CdCl2 in P-4m2 by PBE0@PBE → theoretical smallest valence-to-conduction band gap at the same k-point 5.032 eV; vs experiment: CdCl2 (R-3m): band gap = 6.4 eV (single crystal, near-normal-incidence reflectance)
wurtzite ZnSe in P63mc, (10-10) surface, 3.4 Å film by HSE06@PBE → theoretical smallest valence-to-conduction band gap at the same k-point 3.296 eV; vs experiment: bulk ZnSe (wurtzite, P63mc): band gap = 2.8 eV (300 K, direct)
trigonal AlN3Sc2 in P-3m1, No. 164, (10-10) slab, slab thickness = 13.4 Å by HSEsol → theoretical smallest valence-to-conduction band gap at the same k-point 1.842 eV
rhombohedral GeTe by HSE06@PBE → theoretical smallest valence-to-conduction band gap at the same k-point 1.020 eV
GaAlP2, (11-20) film, about 8 Å thick ({110} on the underlying cubic axes), with As for the outermost P by PBE → theoretical smallest valence-to-conduction band gap at the same k-point 1.559 eV
monoclinic NbReS6W in Cm, No. 8 by LDA → theoretical smallest valence-to-conduction band gap at the same k-point 0.995 eV
WMoSe4 in Pmmn by PBE → theoretical smallest valence-to-conduction band gap at the same k-point 1.075 eV; vs experiment: WMoSe4 (alloy, P63/mmc): smallest direct gap = 1.56 eV (optical absorption at room temperature)
t-HfO2, (1 0 0) slab, slab thickness = 3.6 Å by PBE → theoretical smallest valence-to-conduction band gap at the same k-point 4.112 eV; vs experiment: bulk HfO2 (phase not stated): smallest direct gap = 5.9 eV
monoclinic Br4MgZn in P2/m, No. 10, two-dimensional (2D) nanosheet, 1 monolayer by PBE+D3 → theoretical smallest valence-to-conduction band gap at the same k-point 3.616 eV
trigonal O2Sn in P3_121, No. 152 by PBEsol+D3(BJ) → theoretical smallest valence-to-conduction band gap at the same k-point 1.795 eV; vs experiment: O2Sn (rutile, P42/mnm): band gap = 3.59 eV
hexagonal ILi in P6_3mc, No. 186, (10-10) slab, slab thickness = 15.8 Å by TPSS → theoretical smallest valence-to-conduction band gap at the same k-point 4.684 eV; vs experiment: ILi (P63mc): optical gap = 6.12 eV (film, exciton spectrum)
LaTaO4 in P2/c, (010) surface, 5.7 Å film by PBE0@PBE → theoretical smallest valence-to-conduction band gap at the same k-point 7.083 eV
trigonal AsIn2P in P3m1, No. 156, (11-20) slab, slab thickness = 4.3 Å by HSE03 → theoretical smallest valence-to-conduction band gap at the same k-point 2.395 eV
tetragonal NNb in I4_1md, No. 109, (1 1 0) slab, slab thickness = 6.2 Å by PBEsol (remark: doubtful: the gap is so narrow that the bands may be crossed or inverted) → theoretical smallest valence-to-conduction band gap at the same k-point 0.273 eV
Cd2SSe in P3m1, (11-20) surface, 4.2 Å film by GLLB-SC → theoretical smallest valence-to-conduction band gap at the same k-point 4.052 eV
zinc-blende BN, (1 1 0) slab, slab thickness = 5.1 Å by PBE0@PBE → theoretical smallest valence-to-conduction band gap at the same k-point 5.559 eV; vs experiment: BN (hexagonal (layered), P63/mmc): smallest direct gap = 6.42 eV (film, 300 K, photocurrent excitation spectroscopy)
orthorhombic GeSi in Pmm2, No. 25, (0 1 0) slab, hydrogen-terminated film, 5.9 Å thick by HSE06@PBE → theoretical smallest valence-to-conduction band gap at the same k-point 2.249 eV
MgO by HSE06+D3(BJ) → theoretical smallest valence-to-conduction band gap at the same k-point 6.152 eV; vs experiment: band gap = 7.8 eV (direct)
orthorhombic CLi2Sr2Te in Pmn2_1, No. 31, (1 0 0) slab, slab thickness = 8.2 Å by PBE+D3(BJ) → theoretical smallest valence-to-conduction band gap at the same k-point 0.327 eV
matlockite-type BaClH, (1 0 0) slab, slab thickness = 11.1 Å by HSE06 → theoretical smallest valence-to-conduction band gap at the same k-point 4.573 eV
orthorhombic ZnGeN2 in Pna21 by rSCAN → theoretical smallest valence-to-conduction band gap at the same k-point 2.341 eV; vs experiment: band gap = 3.3 eV (approximate value)
corundum-type In2O3, (0001) slab, slab thickness = 9.8 Å by PBE0@PBE → theoretical smallest valence-to-conduction band gap at the same k-point 3.398 eV; vs experiment: bulk In2O3 (Ia-3): band gap = 2.7 eV
orthorhombic GeS in Pnma by LDA → theoretical smallest valence-to-conduction band gap at the same k-point 1.081 eV; vs experiment: smallest direct gap = 1.6 eV (single crystal, room-temperature absorption)
aragonite-type CO3Pb, (0 0 1) slab, slab thickness = 12.8 Å by HSE06@PBE → theoretical smallest valence-to-conduction band gap at the same k-point 5.005 eV; vs experiment: bulk CO3Pb (Pnma): band gap = 4.4 eV